{"formula": "L12 ZrAl3", "sg": "Pm-3m", "xc": "HSE06", "volume [Å³ per atom]": 17.0, "experiment": "ZrAl3 (I4/mmm): volume 17.26 Å³/atom (diffraction)"}
{"formula": "Ti₂Pt₂NiCuAl₂", "sg": "P4̄m2", "case": "ε_[001] = -3%, uniaxial", "xc": "HSEsol", "calculated band gap [eV]": 0.00}
{"formula": "MgAg₂SnSSe₃", "sg": "Cm", "xc": "PET-OMat-S (machine-learned potential)", "volume [Å³ per atom]": 27.2}
{"formula": "CaMg2Ag3", "sg": "P4/mmm", "xc": "HSE12", "lowest optical phonon at the zone centre (negative if imaginary) [cm⁻¹]": 67.08}
{"formula": "K₂YO₆I", "sg": "Fm3̄m", "case": "+2% isotropic strain within the (001) plane", "xc": "rVV10", "volume [Å³ per atom]": 14.9}
{"formula": "MnP-type PdSi", "sg": "Pnma", "case": "-1.2% uniaxial strain along [001]", "xc": "MS0", "density of states within about 0.2 eV of the Fermi level [states/eV per atom]": 0.254, "energy relative to the unstrained cell [meV/atom]": 0.735, "uniaxial stress, positive in tension [GPa]": -1.524}
{"formula": "Ru2Ge3", "sg": "P-4c2", "case": "at 6 GPa", "xc": "HSE06", "lattice constant a [Å]": 5.657, "lattice constant c [Å]": 9.120, "density [g/cm³]": 9.560, "mean distance to the nearest neighbour [Å]": 2.376, "shortest distance from Ge to its first shell of neighbours [Å]": 2.351, "longest distance from Ge to its first shell of neighbours [Å]": 2.574, "experiment": "Ru2Ge3 (P-4c2) at ambient pressure: a = 5.67, c = 9.184 Å (diffraction); Ru2Ge3 (orthorhombic, Pbcn) at ambient pressure: density 9.23 g/cm³"}
{"formula": "Sc₆NiRu₂Ir₃", "sg": "C2/m", "xc": "HSE06", "density of states within about 0.4 eV of the Fermi level [states/eV per atom]": 0.264, "energy of mixing from Sc2RuIr and Sc2NiIr in the P4/mmm structure [meV/atom]": -30.54}
{"formula": "LaSc₂Ga₃", "sg": "P4/mmm", "xc": "PET-OMat-S (machine-learned potential)", "highest zone-centre vibration of the computed cell [cm⁻¹]": 241.2}
{"formula": "half-Heusler TiPdGe", "xc": "PBEsol on HSE06 bands+SOC", "electron mobility at 300 K (mean over directions) [cm²/(V s)]": 104.6, "electron mobility at 300 K (in the strained plane, on average) [cm²/(V s)]": 104.6, "electron mobility at 300 K (normal to the strained plane) [cm²/(V s)]": 104.6, "hole mobility at 300 K (mean over directions) [cm²/(V s)]": 69.60, "hole mobility at 300 K (in the strained plane, on average) [cm²/(V s)]": 69.60, "hole mobility at 300 K (normal to the strained plane) [cm²/(V s)]": 69.60}
{"formula": "Ta2NbAsN2", "sg": "Amm2", "xc": "HSE06", "bulk modulus [GPa]": 281}
{"formula": "AgCu₂AuSn₂", "sg": "I4mm", "case": "sheared by +1.8% between the [110] and [001] axes", "xc": "PET-OMat-S (machine-learned potential)", "remark": "doubtful: the result may have an error that comes from the set-up or the analysis", "lowest optical phonon at the zone centre (negative if imaginary) [cm⁻¹]": 46.71}
{"formula": "montroydite (HgO)", "sg": "Pnma", "case": "sheared by +1.12% between the [100] and [001] axes", "xc": "HSE12", "calculated smallest direct gap [eV]": 3.459}
{"formula": "InAl3P3Bi", "sg": "P3m1", "case": "at 3 GPa", "xc": "r2SCAN+D3(BJ)", "density of states within about 0.2 eV of the Fermi level [states/eV per atom]": 0.067}
{"formula": "Mn₃WB₈", "sg": "Fmmm", "xc": "HISS", "calculated band gap [eV]": 0.00}
{"formula": "1T-TaS2", "sg": "P-3m1", "xc": "rVV10", "density of states within about 0.2 eV of the Fermi level [states/eV per atom]": 0.543, "mean Fermi velocity [10⁵ m/s]": 4.954}
{"formula": "PtCd₅", "sg": "Cmmm", "case": "lattice fixed to that of PtAu₅", "xc": "SevenNet-l3i5 (machine-learned potential)", "remark": "without LO-TO splitting", "highest zone-center phonon frequency [cm⁻¹]": 186}
{"formula": "Sr₂TiPbO₆", "sg": "C2/m", "xc": "r2SCAN", "remark": "doubtful", "hole mass (harmonic mean over directions) [m_e]": 2.003}
{"formula": "MgRuPd2", "sg": "P4/mmm", "xc": "HSE06", "remark": "without LO-TO splitting", "highest zone-center phonon frequency [cm⁻¹]": 295}
{"formula": "Li2PdO2", "sg": "Immm", "xc": "r2SCAN", "density [g/cm³]": 4.909, "mean distance to the nearest neighbour [Å]": 1.950, "lattice constant a [Å]": 2.991, "lattice constant b [Å]": 3.742, "lattice constant c [Å]": 9.205, "mean distance from the Pd site to its 4 nearest neighbours [Å]": 2.041, "experiment": "density 4.85 g/cm³ (Li2CuO2 type, single crystal, X-ray density, single-crystal X-ray diffraction), a = 2.975, b = 3.74, c = 9.354 Å (diffraction, on the paper's own axes)"}
{"formula": "Ta₅Cu", "sg": "Cmmm", "xc": "WC", "density of states within about 0.2 eV of the Fermi level [states/eV per atom]": 0.712}
{"formula": "SrInClBr₂", "sg": "P2₁/m", "case": "+2.4% isotropic strain within the (001) plane", "xc": "PBEsol", "remark": "without LO-TO splitting", "highest zone-center phonon frequency [cm⁻¹]": 177}
{"formula": "CaPbF6", "sg": "R-3", "xc": "r2SCAN", "mean electronic relative permittivity": 2.161, "long-wavelength refractive index (mean over directions)": 1.470, "birefringence (extraordinary less ordinary index)": 0.016}
{"formula": "Cd₃HgSSeTe₂", "sg": "Cm", "xc": "PET-OMAD-S (machine-learned potential)", "shear modulus (Hill average) [GPa]": 12.88, "Young's modulus (Hill average) [GPa]": 35.33, "highest zone-centre vibration of the computed cell [cm⁻¹]": 246.4, "energy of mixing from Cd4SSeTe2 and Hg4SSeTe2 in the P-42m structure [meV/atom]": 2.383, "Poisson's ratio (Hill average)": 0.372, "longitudinal speed of sound in a polycrystal [km/s]": 3.191}